tetragonal Ti5Fe4Rh in P4/mmm | SevenNet-0 (machine-learned potential) | bulk modulus 180 GPa
orthorhombic FePSe in Immm | PBEsol+DMFT | largest local d moment surviving at long times in the paramagnet 0.514 μB | largest equal-time local magnetic moment of any d shell 1.824 μB | quasiparticle mass enhancement 1/Z 1.462
ZrW2Se8 in P-3m1 | r²SCAN+D3(BJ) | volumetric mass density 5.694 g/cm^3 | average distance from each atom to its closest neighbor 2.328 Å | a-axis length 7.575 Å | lattice constant c 6.401 Å | average distance from the W site to its 4 nearest neighbors 2.308 Å
monoclinic B6As5Sb in Cm, (001)-plane biaxial strain: +1% | HSE12s | calculated electronic band gap 1.40 eV
tetragonal Ni3P2 in P-4m2 | PBEsol (remark: without LO-TO splitting) | top zone-centre optical mode 420 cm^-1
rhombohedral Rh2Pd3 in R-3m, at a pressure of 2 GPa | r2SCAN | relative volume variation -0.894 %
monoclinic RbKLiP in P2_1/m | PBEsol | enthalpy of formation -0.37 eV per atom
trigonal HfZr3Sn2As2 in P3m1 | SevenNet-0 (machine-learned potential) | min. optical phonon freq. at Γ (imag. as negative) 52.87 cm^-1
In3GaAl2PN5 in Cm | PET-MAD-S 1.6 (machine-learned potential) (remark: without LO-TO splitting) | top zone-centre optical mode 677 cm^-1
tetragonal KCaBi in P4/nmm | HSE06@PBE | calculated electronic band gap 1.49 eV
α-ThSi2-type SrSi2 | PET-OMat-S (machine-learned potential) | V/N 23.0 A^3/atom; vs expt.: volume 22.63 Å³/atom (diffraction)
orthorhombic TaCu2 in Immm | PET-OMat-S (machine-learned potential) (remark: doubtful: it relaxed to a cell whose proportions differ from the given one's by over 8%) | arithmetic mean of the Voigt and Reuss shear moduli 51.75 GPa | Hill Young's modulus EH 140.5 GPa | Hill-averaged Poisson ratio 0.358 | longitudinal sound velocity vl (polycrystalline) 4.380 km/s | transverse sound velocity vt of the polycrystalline aggregate 2.061 km/s | Debye temperature derived from elastic moduli 286.6 K
orthorhombic Ga2PN in Amm2 | HSE12s | calculated minimum direct band gap 0.916 eV
trigonal HfZr3Se6Te2 in P3m1, at a pressure of 4.5 GPa | TPSS | N(E) within ~0.4 eV of EF 0.237 states/eV per atom
trigonal BaCuO6I in P312 | r2SCAN | N(E) within ~0.4 eV of EF 0.537 states/eV per atom
trigonal NiSe2 in P-3m1 | r²SCAN+D3(BJ) | N(E) within ~0.2 eV of EF 0.438 states/eV per atom | average band velocity magnitude at EF 4.992 10⁵ m/s
Zr2VS4Te2 in Cm, +1.5% shear strain between [010] and [001] | HSE06+D3(BJ) | calculated electronic band gap 0.00 eV
tetragonal NaMoIn2F6 in I4/mmm | LDA | total magnetic moment per atom 0.30 μ_B/atom
hexagonal Zr6PdSe2 in P-62m | HSE06 | N(E) within ~0.2 eV of EF 0.388 states/eV per atom | arithmetic mean of the Voigt and Reuss shear moduli 66.31 GPa | Hill Young's modulus EH 170.1 GPa | C11 217.8 GPa | C12 85.70 GPa | C13 92.54 GPa
monoclinic C4Br2F6Te in C2/c | rVV10 | arithmetic mean of the Voigt and Reuss shear moduli 5.10 GPa | Hill Young's modulus EH 13.19 GPa | Hill-averaged Poisson ratio 0.294
monoclinic InSb3S2Te4 in Pm, (001)-plane biaxial strain: -1% | HSE06+D3 | a-axis length 7.126 Å | length of lattice vector b 4.081 Å | lattice constant c 10.57 Å | volumetric mass density 5.831 g/cm^3 | average distance from each atom to its closest neighbor 2.731 Å | min. In–1NN distance 2.524 Å
Pb7Si in P-4m2 | r2SCAN | enthalpy of formation 0.26 eV per atom
W3Au in Pm-3n, +1.6% uniaxial strain along [111], other dimensions held | rev-vdW-DF2 (remark: doubtful) | N(E) within ~0.2 eV of EF 0.652 states/eV per atom
rhombohedral Nb4WSe10 in R3m, (0001)-plane biaxial strain: -3% | r²SCAN+rVV10 | N(E) within ~0.4 eV of EF 0.568 states/eV per atom | total energy per atom referenced to zero strain 26.56 meV per atom | mean biaxial stress (tension positive) -6.802 GPa